- cristobalite-like GeSe2 [I-42d]: HSE06@PBE calculated smallest direct gap 2.500 eV [experiment: GeSe2 (P21/c): band gap = 2.74 eV (at an unstated temperature)]